{"formula": "cubic strontium difluoride", "sg": "Fm-3m, No. 225", "xc": "PBE", "volume [Å³/atom]": 16.5, "measured": "volume = 16.26 Å³/atom (diffraction)"}